First-principles data

WC predicts that AlB2-type USi2 ((10-10)-plane biaxial strain: +3%) has a DOS near EF (about ±0.2 eV) of 1.811 states/eV per atom, a ⟨vF⟩ of 1.717 10⁵ m/s, a spin polarization ratio near the Fermi energy of 46.01 % and a highest spin moment of any atom of 1.364 Bohr magnetons. r2SCANh predicts that B3 BeTe ([110], [001] shear strain component = +2.25%) has a theoretical Eg^dir of 4.343 eV, a strain-induced change in total energy of 1.895 meV atom⁻¹ and a shearing stress (τ) of 1.194 GPa. Experimentally, unstrained BeTe (F-43m) has a smallest direct gap of 4.2 eV. PET-OMat-S (machine-learned potential) predicts that Co2Ag3Ru in No. 156 has a cell volume per atom of 14.8 Å³/atom. r2SCAN gives AuCs3Ge4 in No. 59 (uniaxial strain ∥ [010]: -1.5%, transverse dimensions constant) (remark: doubtful) a direction-averaged hole mass mh (harmonic mean) of 0.460 mₑ. HSE06 predicts that SbPbF7 in No. 2 (2 GPa) has a theoretical Eg^dir of 5.464 eV and a direction-averaged hole mass mh (harmonic mean) of 2.753 mₑ. PBEsol gives Cu12MoCr2 in No. 87 a DOS near EF (about ±0.4 eV) of 0.590 states/eV per atom, a spin polarization ratio near the Fermi energy of 45.75 % and a highest spin moment of any atom of 3.074 Bohr magnetons. PET-OMat-S (machine-learned potential) gives Al6RhRuW4 in No. 164 a G_Hill of 114.6 GPa, a Hill-averaged Young's modulus of 285.9 GPa, a stiffness matrix element C11 of 329.6 GPa, a stiffness matrix element C12 of 79.47 GPa, a stiffness matrix element C13 of 129.8 GPa and a stiffness matrix element C33 of 371.8 GPa. r2SCAN predicts that IrSn4 in P3121 has a cell volume per atom of 23.3 Å³/atom. Measurements on IrSn4 (I41/acd) find a volume of 22.66 Å³/atom (diffraction). PBEsol predicts that AgPd2Ba2 in No. 15 (remark: without LO-TO splitting) has a top zone-centre optical mode of 150 1/cm. TM predicts that Mn2Cu2NiO6 in No. 146 has a total magnetic moment per atom of 0.18 μB per atom. LDA gives CaTl2Bi2 in P63/mmc (remark: doubtful: it includes the strain energy of another functional's geometry) a formation enthalpy of -0.20 eV/atom. r2SCAN gives W2CoRh in P1 (P1 order with 67% unlike pairs) a DOS near EF (about ±0.4 eV) of 0.785 states/eV per atom.